HISS gives Cr1 F3 O3 Rb3 (R3) a theoretical E$_g$ of 5.0 eV.
PET-OMat-S (machine-learned potential) predicts that ordered Sn$_{0.25}$Ge$_{0.75}$S$_{0.5}$Se$_{0.5}$ (R3m) ((0001) in-plane biaxial strain of -1.5%, no out-of-plane cell relaxation) (remark: without LO-TO splitting) has a highest optical phonon frequency at Γ of 269 cm^-1.
DD-r2SCANH gives CsScCdBr$_6$ (cesium scandium cadmium bromide) (P312) a theoretical smallest valence-to-conduction band gap at the same k-point of 5.997 eV.
OFR2 predicts that Nb$_7$W intermetallic (I4/mmm) has a DOS near E$_F$ (about ±0.2 eV) of 1.276 states/eV per atom.
HSE06 predicts that Al3 As2 Sb1 Se3 Zn3 (Cm) has a mean As–neighbor distance (4 nearest neighbors) of 2.448 Å and a mean Sb–neighbor distance (4 nearest neighbors) of 2.609 Å.
SevenNet-0 (machine-learned potential) gives RhSn$_2$ intermetallic (Fm$\bar{3}$m) a V/N of 22 Å³/atom. Experimentally, RhSn2 (I4/mcm) has a volume of 19.25 Å³/atom (diffraction).
PBEsol predicts that Bi3 Cs3 S1 Se5 (Cm) has a formation energy per atom of -0.8 eV/atom.
N12 gives InH$_3$ (indigane) (Immm) (remark: doubtful: it includes the strain energy of another functional's geometry) a formation energy per atom of 0.5 eV/atom.
r2SCAN+rVV10 predicts that AgMnInTe3 (P1) (+3% biaxial strain in the (100) plane, other dimensions held) has a net magnetic moment μ of 0.0 μB/atom.
PBEsol gives MgZn3Se2STe (Pm) a V/N of 24 Å³/atom.
HSEsol gives Pd2B (Pnnm) (+1% uniaxial strain along [001]) a DOS near E$_F$ (about ±0.2 eV) of 0.203 states/eV per atom, a strain energy per atom of 0.735 meV per atom and a σ (uniaxial, tension positive) of 1.620 GPa.
PET-OMat-S (machine-learned potential) gives Ba$_2$IrO$_4$ (barium iridium oxide) (I4/mmm) (shear strain of +3.6% between the [100] and [001] directions) (remark: without LO-TO splitting) a highest optical phonon frequency at Γ of 526 cm^-1.
PBEsol predicts that Pd$_3$FeZn$_2$ intermetallic (P4/mmm) has a compression modulus of 175 GPa.
PET-OMAD-S (machine-learned potential) gives MgCd$_2$O$_3$ (magnesium cadmium oxide) (P$\bar{3}$m1) a compression modulus of 142 GPa.
MS-B86bl gives TiNiGe (P-6m2) (on the lattice of TiIrGe) (remark: doubtful) a net magnetic moment μ of 0.0 μB/atom.
PBEsol predicts that ordered Al$_{0.25}$Ga$_{0.75}$P$_{0.5}$Sb$_{0.5}$ (C2) (-1% biaxial strain parallel to (100)) (remark: without LO-TO splitting) has a highest optical phonon frequency at Γ of 426 cm^-1.
r2SCAN gives ordered Cs$_{0.5}$Rb$_{0.25}$K$_{0.25}$Cl (P2/m) a calculated density of 2.899 g/cm³, an avg. NN distance r$_{NN}$ of 3.301 Å, a lattice parameter a of 8.207 Å, a cell parameter along the b axis of 4.737 Å, a unit cell dimension c of 8.302 Å and a β angle of the conventional unit cell of 109.2 degrees.
rVV10 predicts that Br5 Cl1 Na2 Th1 (Cm) has a V/N of 32 Å³/atom.
PBEsol predicts that BaMoF6 (R-3) has a V/N of 23 Å³/atom.
PET-OMat-S (machine-learned potential) gives NbAu (Pmma) a V/N of 18 Å³/atom.
r2SCAN predicts that F1 S1 Sr1 (C2/m) has a hole eff. mass (directional harmonic avg.) of 1.807 m0.
SevenNet-l3i5+D3(BJ) (machine-learned potential) gives B1 In1 N2 (P$\bar{4}$m2) a formation energy per atom of -0.1 eV/atom.
HSE06 predicts that ordered Hf$_{0.5}$Zr$_{1.5}$Cu (P4mm) has a V/N of 19 Å³/atom.
MACE-MPA-0 (machine-learned potential) gives Ba2AgCu (R3m) a lowest zone-centre optic mode frequency (negative when imaginary) of 49.81 cm^-1.